Calculated properties

| formula | symmetry | system | measured | theory | remark | result |
|---|---|---|---|---|---|---|
| Cd2Zn3Te5 | R3m | As substituting for Te (site 4 of 5), 1 in 20 | - | BEEF-vdW | doubtful: it includes the strain energy of another functional's geometry | substitutional energy 1.30 eV |
| monoclinic Ta4WC5 | C2/m, #12 | - | - | MACE-MPA-0 (machine-learned potential) | - | volume per atom 11.1 Å3/atom |
| NbNi3 | P63/mmc | - | NbNi3 (Pmmn): volume 12.44 Å³/atom (diffraction) | SevenNet-l3i5 (machine-learned potential) | - | volume per atom 12.4 Å3/atom |
| Mg2Si | P4/nmm | (100) surface, 6.2 Å film | - | r²SCAN | - | avg. NN distance r_NN 2.642 Å; slab thickness d between the centres of the outermost atoms 4.522 Å; shortest interatomic contact 2.589 Å |
| tetragonal GeP | - | (110) slab, film thickness 12.5 Å | - | BEEF-vdW | - | workfunction 4.69 eV |
| laitakarite (Bi4Se3) | - | Au substituting for Bi (AuBi) (3-fold site), 1 of 16 replaced | - | HSE06+D3(BJ) | doubtful: it includes the strain energy of another functional's geometry | substitutional energy 1.39 eV |
| Pd12Zn3Bi | P4/mmm | neutral Pd vacancy (site 2 of 5), 32-atom cell, from the pure elements | - | r2SCAN+SOC | doubtful: it includes the strain energy of another functional's geometry | E_form 0.63 eV |
| monoclinic CaPtGe | P21/c, #14 | Al substituting for Ge (AlGe), Al doping level: 12.5% | - | GGA-PBEsol | doubtful: the average over energy may be far from the value at the Fermi level itself, and can even change the other way | N(E) within ~0.4 eV of E_F 0.317 states/eV per atom |
| Cr3Si-type Nb3Pt | - | Cu substituting for Pt (CuPt), 1 of 8 replaced | - | PET-OMat-S (machine-learned potential) | - | substitutional energy 2.18 eV |
| Ti2GaN MAX phase | - | Hg substituting for Ga (HgGa), 1 of 8 replaced | - | PBEsol+DMFT | - | largest paramagnetic-state d-shell local moment at long times 0.118 μB; largest instantaneous d-shell magnetic moment 1.555 μB |
| cubic Mg3VO4 | Pm-3m, #221 | - | - | r²SCAN | - | a 4.232 Å |
| tetragonal Ga4AlP4As | I-4m2, #119 | (100) slab, film thickness 5.8 Å | - | HSE | - | avg. NN distance r_NN 2.356 Å; slab thickness d between the centres of the outermost atoms 4.479 Å; shortest interatomic contact 2.320 Å |
| triclinic Cu3AgSn2S4Se2 | P1, #1 | - | - | PET-OMAD-S (machine-learned potential) | - | isotropic shear modulus μ (Hill approximation) 20.09 GPa; VRH Young's modulus 54.71 GPa; largest normal-mode wavenumber at the simulation cell's Brillouin-zone center 344.1 cm-1; ΔE_mix vs. Cmc21 Ag2SnS2Se and Cmc21 Cu2SnS2Se 3.521 meV atom⁻¹; Poisson's ratio (Voigt–Reuss–Hill average) 0.362; v_L (polycrystal) 4.181 km/s |
| cubic RhNi3 | Pm-3m, #221 | - | - | GGA-PBEsol | - | a 3.563 Å; theoretical density 10.24 g/cm^3; avg. NN distance r_NN 2.519 Å; shortest interatomic contact 2.519 Å |
| monoclinic Hf5Zr2N2 | C2/m, #12 | O substituting for N (ON), 1 of 8 replaced | - | vdW-DF2 | doubtful: it includes the strain energy of another functional's geometry | substitutional energy -2.18 eV |
| hexagonal Mo2CSi | P-6m2, #187 | neutral vacancy on the Si sublattice (VSi), 36 atoms/cell | - | HSE | - | N(E) within ~0.4 eV of E_F 0.397 states/eV per atom |